| Formula | Space group | System | Method | Remark | Result | lab value |
|---|---|---|---|---|---|---|
| ordered Hf0.5Ti0.5Cl4 | P2 | - | SevenNet-l3i5+D3(BJ) (machine-learned potential) | - | formation energy -1.8 eV per atom | - |
| CoNi3Si4 | Pm | - | DFT-PBEsol | - | volume 12 Å³ per atom | - |
| Sn3CuO4 | P4mm | - | PBE+D3(BJ) | - | volume 17 Å³ per atom | - |
| akimotoite (MgSiO3) | R-3 | - | rigid-ion Morse (force field) | - | energy relative to the Ibam structure 91.88 meV/atom | - |
| RhAl | R-3m | - | DFT-PBEsol | - | density 7.812 g/cm³; mean distance to the nearest neighbour 2.565 Å; lattice constant a 2.844 Å; lattice constant c 11.82 Å; mean distance from the Rh site to its 12 nearest neighbours 2.705 Å | RhAl (Pm-3m): density = 8.1 g/cm³ (X-ray) |
| InN | - | at 4.5 GPa | PET-MAD-S 1.6 (machine-learned potential) | without LO-TO splitting | highest zone-center phonon frequency 594 cm⁻¹ | InN (F-43m): highest zone-centre phonon = 457 cm⁻¹ (film, Raman scattering) |
| Ge2Si | I4/mmm | - | rev-vdW-DF2 | - | formation energy 0.4 eV per atom | - |
| AgTiV2O6 | Cm | - | DFT-PBEsol | - | largest spin moment on one atom 1.051 μB | - |
| TiSnS4 | P3m1 | under uniaxial strain of -2.25% in the [11-20] direction | vdW-DF-C09 | doubtful: the gap is so narrow that the bands may be inverted | mean electron effective mass 0.66 electron masses | - |
| RuIrCo2 | P4/mmm | fixed TaIrCo2 cell | PET-OMat-S (machine-learned potential) | - | lowest optical phonon at the zone centre (negative if imaginary) 113.5 cm⁻¹ | - |
| hcp Al | - | starting from hexagonal close packing | LAK | - | calculated band gap 0.0 eV | Al (Fm-3m): band gap = 0 eV (a metal, no gap) |
| BaPI | Cc | - | PET-OMat-S (machine-learned potential) | - | bulk modulus 26 GPa | - |
| In4Ga4S3Se5 | P3m1 | - | PBE+D3 | - | mean electron effective mass 0.12 electron masses | - |
| ordered VSi0.75Ge0.25 | Pmmm | - | DFT-PBE | - | volume 13 Å³ per atom | - |
| In8PAs6Sb | Pmm2 | - | PET-OMAD-S (machine-learned potential) | - | volume 29 Å³ per atom | - |
| LiBaAs | P-6m2 | - | DFT-PBE | without LO-TO splitting | highest zone-center phonon frequency 339 cm⁻¹ | - |
| Ga2Al3BN6 | Cm | - | DFT-r2SCAN | doubtful: it includes the strain energy of another functional's geometry | formation energy -1.1 eV per atom | - |
| Sr2Mn2O5 | P4/mmm | in the ferromagnetic phase | DFT-PBEsol | - | formation energy -2.3 eV per atom | - |
| SrH2GeO4 | I-42d | - | DFT-PBEsol | - | calculated band gap 4.2 eV | - |
| BaSrTi2O6 | Amm2 | -3% biaxial strain in the (001) plane | DFT-PBE | - | energy relative to the unstrained cell 7.645 meV/atom; mean in-plane stress, positive in tension -2.740 GPa | - |
| InGa3Al2P6 | Pm | under uniaxial strain of +1% in the [010] direction | DFT-PBE | - | volume 22 Å³ per atom | - |
| BAlN2 | P3m1 | - | DFT-PBE | - | hole mass (harmonic mean over directions) 0.912 m_e | - |
| Pb2SiSe4 | P21/c | +1.5% biaxial strain in the (001) plane | GFN1-xTB (tight binding) | - | energy relative to the unstrained cell 1.182 meV/atom; mean in-plane stress, positive in tension 0.480 GPa | - |
| In3NP2 | P3m1 | - | DFT-PBE | - | formation energy 0.0 eV per atom | - |
| RhCo3Ni4Al8 | P4/mmm | ε = +2.4% along [001], all other strain components zero | PET-OMAD-S (machine-learned potential) | - | energy relative to the unstrained cell 3.688 meV/atom; uniaxial stress, positive in tension 4.118 GPa | - |
| In4AlP5 | R3m | - | PET-OMAD-S (machine-learned potential) | - | elastic constant C44 28.59 GPa | - |
| dhcp Pd | P6_3/mmc | biaxial ε_∥ = +1%, (0001) plane | MEAM (force field) | without LO-TO splitting | highest zone-center phonon frequency 197 cm⁻¹ | - |
| PtHgPb4 | I422 | - | DFT-PBEsol | without LO-TO splitting | highest zone-center phonon frequency 154 cm⁻¹ | - |
| GeSi2O6 | C2 | shear strain of +3% between the [010] and [100] directions | PET-OMat-S (machine-learned potential) | without LO-TO splitting | highest zone-center phonon frequency 1093 cm⁻¹ | - |
| Sr2TlAsI2 | P-6m2 | - | PET-MAD-S 1.6 (machine-learned potential) | - | shear modulus (Hill average) 10.77 GPa; Young's modulus (Hill average) 28.31 GPa; elastic constant C11 35.66 GPa; elastic constant C12 21.88 GPa; elastic constant C13 16.44 GPa; elastic constant C33 48.96 GPa | - |
| VNbS2Se2 | P3m1 | fixed MoNbS2Se2 cell | DFT-PBE | - | density of states within about 0.2 eV of the Fermi level 0.605 states/eV per atom; spin polarisation near the Fermi level -15.83 %; largest spin moment on one atom 0.905 μB | - |
| FeNiSi4 | R-3m | - | DFT-r2SCAN | - | calculated band gap 0.0 eV | - |